Simulation summary

Q: What does DD-RSH-CAM give for TeOF₂ [Pca2₁, No. 29]?
A: The calculated minimum direct band gap is 6.408 eV.

Task: estimate the HSE06 hybrid DFT result for HgGa₄P₄Se [R3m, No. 160] ((0001)-plane biaxial strain: +0.75%).
Answer: calculated minimum direct band gap 1.635 eV, strain energy 1.274 meV atom⁻¹ and average in-plane normal stress (+ tensile, − compressive) 1.232 GPa

Task: estimate the sX-LDA result for Ge₆Se₂Te₃S [C2, No. 5].
Answer: calculated minimum direct band gap 0.278 eV

Q: What does r2SCANh give for tricarbon disulfide [Cmce, No. 64] (at a pressure of 2 GPa)?
A: The calculated minimum direct band gap is 2.296 eV.

Task: estimate the B3LYP result for strontium lanthanum tantalum oxide (Sr₂LaTaO₆) [R3̄, No. 148] (lattice parameters set to Ba₂LaTaO₆ values).
Answer: calculated minimum direct band gap 5.675 eV

Q: What does MS0 give for BSiAsN₄ [R3, No. 146] (lattice parameters set to BSiPN₄ values)?
A: The calculated minimum direct band gap is 5.416 eV.

Task: estimate the DFT-LDA result for NaTe [P-1].
Answer: calculated minimum direct band gap 0.692 eV

Q: What does vdW-DF-cx give for SbInS3 [P21/m]?
A: The calculated minimum direct band gap is 1.346 eV.

Q: What does HSE06 hybrid DFT give for potassium auride [Fm3̄m, No. 225]?
A: The calculated minimum direct band gap is 2.821 eV.

Q: What does CAM-B3LYP give for Cd₃Zn₃S₂Te₄ [P3m1, No. 156] (sheared by +2.25% between the [11̄00] and [0001] axes)?
A: The calculated minimum direct band gap is 3.382 eV, the strain energy is 0.854 meV atom⁻¹ and the shear stress is 0.419 GPa.

Task: estimate the DD-PBE0 result for Ag2InAlSeS3 [P1].
Answer: calculated minimum direct band gap 2.129 eV

Q: What does DD-RSH-CAM give for rubidium tantalate [R3̄, No. 148]?
A: The calculated minimum direct band gap is 7.938 eV.

Q: What does HISS+SOC give for TaSbO₅ [P4/nmm, No. 129]?
A: The calculated minimum direct band gap is 5.489 eV.

Q: What does r2SCAN meta-GGA give for trimagnesium diantimonide [P3̄m1, No. 164] (under uniaxial strain of +0.5% in the [0001] direction)?
A: The calculated minimum direct band gap is 1.769 eV.

Task: estimate the HSE06 hybrid DFT result for ordered Ba₀.₂₅Sr₀.₇₅HfO₃ [P4/mmm, No. 123] (lattice parameters set to BaSr₃Ti₄O₁₂ values).
Answer: calculated minimum direct band gap 5.473 eV

Task: estimate the vdW-DF2 result for MgSiN2 [R-3m] (on the lattice of MgCN2) (remark: doubtful: the gap is so narrow that the bands may be crossed or inverted).
Answer: calculated minimum direct band gap 0.710 eV
In experiments on MgSiN2 (Pna21), the smallest direct gap is 6.35 eV (film, optical transmittance).

Task: estimate the r2SCAN meta-GGA result for Ba2Zn2OSe2F2 [I4/mmm].
Answer: calculated minimum direct band gap 2.349 eV

Q: What does DFT-LDA give for CuSc3N2S2 [P-4m2] (on the lattice of CuIn3N2S2)?
A: The calculated minimum direct band gap is 0.809 eV.

Q: What does GGA-PBEsol give for CdCN2 [R-3m] (+1.5% biaxial strain in the (11-20) plane)?
A: The calculated minimum direct band gap is 2.307 eV.

Q: What does HSE06 hybrid DFT give for Mg2Hg2Se3Te [R3m] (+2% biaxial strain in the (11-20) plane)?
A: The calculated minimum direct band gap is 0.679 eV, the strain energy is 5.510 meV atom⁻¹ and the average in-plane normal stress (+ tensile, − compressive) is 1.492 GPa.

Task: estimate the HISS+SOC result for Cu2ThSb2 [P-3m1] (on the lattice of Na2ThSb2).
Answer: calculated minimum direct band gap 1.069 eV

Q: What does HSE06 hybrid DFT give for TlTeH [P1̄, No. 2] ((100)-plane biaxial strain: -0.8%)?
A: The calculated minimum direct band gap is 0.735 eV.

Q: What does HSE06 hybrid DFT give for ordered TiSi₀.₅Ge₀.₅O₄ [I4̄m2, No. 119] (lattice parameters set to Hf₂SiGeO₈ values)?
A: The calculated minimum direct band gap is 3.848 eV.

Q: What does GW (G0W0 from HSE06) give for chalcopyrite silver indium ditelluride?
A: The calculated minimum direct band gap is 1.092 eV.
As measured, it has a smallest direct gap of 1.12 eV (300 K, absorption).

Task: estimate the mTASK result for cesium silver rhodium chloride (Cs₂AgRhCl₆) [P3̄m1, No. 164].
Answer: calculated minimum direct band gap 2.010 eV

Q: What does HSE06 hybrid DFT give for In5AlP3As3 [P3m1]?
A: The calculated minimum direct band gap is 1.087 eV and the hole effective mass (harmonic mean over directions) is 0.167 m_0.

Task: estimate the r2SCAN meta-GGA result for yttrium scandium aluminum nitride (YScAl₂N₄) [P4mm, No. 99].
Answer: calculated minimum direct band gap 0.615 eV

Q: What does DD-r2SCANH give for aluminum hafnium oxide (Al₂Hf₂O₇) [C2/m, No. 12]?
A: The calculated minimum direct band gap is 6.742 eV.

Q: What does HSE06 hybrid DFT give for Cd₂YAsO₆ [R3, No. 146]?
A: The calculated minimum direct band gap is 3.540 eV.

Q: What does r2SCAN meta-GGA give for SnSe₂O₆ [P2₁/c, No. 14] ((100)-plane biaxial strain: -1.2%)?
A: The calculated minimum direct band gap is 4.312 eV.

Q: What does HSE06 hybrid DFT give for HgZn4SeTe4 [Cm] (+0.75% biaxial strain in the (001) plane)?
A: The calculated minimum direct band gap is 1.334 eV, the strain energy is 0.677 meV atom⁻¹ and the average in-plane normal stress (+ tensile, − compressive) is 0.496 GPa.

Q: What does r2SCAN meta-GGA give for ordered Ga₀.₂Al₀.₈As₀.₂Sb₀.₈ [R3m, No. 160] (remark: doubtful: the gap is so narrow that the bands may be crossed or inverted)?
A: The calculated minimum direct band gap is 0.060 eV.